Calculated properties

formula & symmetry & system & experimental value & functional & volume [Å³ per atom] \\
\hline
HfZrO4 & R-3m & - & - & revTPSS & 11 \\
Hg2SeTe & P3m1 & -1.2% uniaxial strain along [11-20] & - & Stillinger-Weber (force field) & 31 \\
HfTiB2 & P21/m & +0.5% biaxial strain in the (001) plane & - & DFT-LDA & 11 \\
KLaSn2O6 & P4/mmm & - & - & DFT-LDA & 13 \\
tetragonal AgAs$_2$MnSr & I-4m2 & - & - & GGA-PBEsol & 21 \\
Fe3Ni3C2 & C2 & - & - & GGA-PBEsol & 10 \\
InS & P63mc & - & InS (Pnnm): volume = 23.29 Å³/atom (diffraction) & PET-OMat-S (machine-learned potential) & 29 \\
monoclinic GeRb$_2$S$_3$ & C2/m & +1% biaxial strain in the (100) plane & unstrained GeRb2S3 (C2/m): volume = 30.40 Å³/atom (296 K, diffraction) & MACE-MPA-0+D3(BJ) (machine-learned potential) & 31 \\
Al2TaNbO8 & Cm & +3% uniaxial strain along [100] & - & PET-MAD-S 1.6 (machine-learned potential) & 12 \\
Cs2HgGeCl6 & Amm2 & +1.5% uniaxial strain along [001] & - & PET-OMAD-S (machine-learned potential) & 29 \\
monoclinic InS$_2$Se$_2$Ta & Pm & +0.5% biaxial strain in the (100) plane & - & DFT-LDA & 23 \\
rhombohedral Cr$_2$Te$_3$ & R-3 & - & Cr2Te3 (P-31c): volume = 24.27 Å³/atom (diffraction) & DFT-LDA & 23 \\
orthorhombic AgLuMnO$_4$ & Pbcm & - & - & PBE+U & 13 \\
rhombohedral AlSbSe$_2$Te & R3m & - & - & PET-OMAD-S+D3(BJ) (machine-learned potential) & 24 \\
cubic O$_3$SrV & - & -0.5% biaxial strain in the (111) plane & unstrained O3SrV (Pm-3m): volume = 11.35 Å³/atom (diffraction) & GGA-PBEsol & 11 \\
hcp Ti & - & - & volume = 17.66 Å³/atom (diffraction) & SCAN & 17 \\